Computed values

compound	space group	system	functional	remark	result	measured
Al2FeLa3O9	P4/mmm, No. 123	-3% (001) biaxial strain	DFT-PBEsol	-	strain perpendicular to the (001) plane 2.299 %	-
ZrTiSe4	-	sheet	DFT-PBEsol	doubtful	density of states within about 0.2 eV of the Fermi energy 0.174 states/eV per atom	-
YIn2GaO6	R3	-	MACE-MPA-0 (machine-learned potential)	-	lowest zone-center optical phonon frequency (negative if imaginary) 122.0 cm-1	-
Co2Mn	Fd-3m, No. 227	-	PET-OMat-S (machine-learned potential)	-	bulk modulus B_0 157 GPa	-
CGa2S	R3m, No. 160	-	r2SCAN+rVV10	-	harmonic mean of the directional hole effective masses 0.310 m_e	-
CoFe2Ni	R-3m, No. 166	-	PET-OMat-S (machine-learned potential)	-	V/N 11.2 Å³/atom	-
GeS2SeSnTe	-	nanosheet, uniaxial strain of +3% in the sheet plane, transverse to the shortest primitive vector, no Poisson relaxation	DFT-PBE	-	electron work function 5.30 eV	-
Al2N4ScY	P2/m, No. 10	-4.5% (010) biaxial strain	SevenNet-0+D3(BJ) (machine-learned potential)	-	V/N 10.2 Å³/atom	-
Gd2TiN3	Immm	+1% biaxial strain in the (100) plane	DFT-PBEsol	-	total magnetic moment per atom 2.31 μ_B/atom	-
Al6CoIr3	P3m1, No. 156	-	PET-OMat-S (machine-learned potential)	-	ΔH_f -0.70 eV per atom	-
Al5As2PSb2	Cm, No. 8	-	DFT-PBE	-	ΔH_f -0.36 eV per atom	-
Al2HfO6Pb	Imm2, No. 44	-	MACE-MPA-0 (machine-learned potential)	without LO-TO splitting	highest optical phonon frequency at Γ 733 cm-1	-
Ag5CuSn6	P-3m1, No. 164	-1.5% biaxial strain parallel to (0001), zero out-of-plane strain	PBE+D3(BJ)	-	density of states within about 0.4 eV of the Fermi energy 0.344 states/eV per atom; half-trace of the in-plane stress tensor (compression negative) -2.826 GPa	-
Cr4Ni3PtZn4	Amm2, No. 38	-	DFT-PBE	-	cell parameter a 7.974 angstrom; cell parameter along the b axis 4.895 angstrom; lattice parameter c 8.539 angstrom	-
Hf2S7SeSn2	Cm, No. 8	-	DFT-PBEsol	doubtful: the gap is so narrow that the bands may be inverted	average electron effective mass 0.41 m_e	-
Cr2AlSbSe6	R3	-	DFT-PBEsol	-	ΔH_f -0.48 eV per atom	-
AlLu2O6Sc	P4/mmm, No. 123	-	DFT-PBE	-	V/N 11.3 Å³/atom	-
H2OSn2	C2/m, No. 12	-	rev-vdW-DF2	without LO-TO splitting	highest optical phonon frequency at Γ 1202 cm-1	-
L12 Pd3Au	Pm-3m	-	PET-OMAD-S (machine-learned potential)	-	lowest zone-center optical phonon frequency (negative if imaginary) 125.2 cm-1	-
Mo4TaTi	Amm2, No. 38	+2.4% axial strain in the [001] direction	EAM (force field)	-	E(ε) − E(0) 7.507 meV per atom; longitudinal stress in uniaxial tension (+) or compression (−) 6.200 GPa	-
NbMoN2	P63/mmc	+2.4% uniaxial strain along [0001], other dimensions held	vdW-DF-cx	-	density of states within about 0.2 eV of the Fermi energy 0.351 states/eV per atom	-
tetragonal ClLaO	-	+1.5% (001) biaxial strain	DFT-PBEsol	-	calculated bandgap 4.09 eV	-
Pt3PdSi4	Pm	-	DFT-PBEsol	-	ΔH_f -0.72 eV per atom	-
CuAl2-type FeSn2	-	AFM, alternating (100) planes	DFT-PBEsol	-	density of states within about 0.4 eV of the Fermi energy 0.495 states/eV per atom; largest on-site spin moment 1.728 μ_B; relative energy vs. the run started from ferromagnetic order -35.50 meV per Fe atom	FeSn2 (I4/mcm): ordered moment = 1.7 μB (for Fe, 5 K, magnetic structure in MAGNDATA)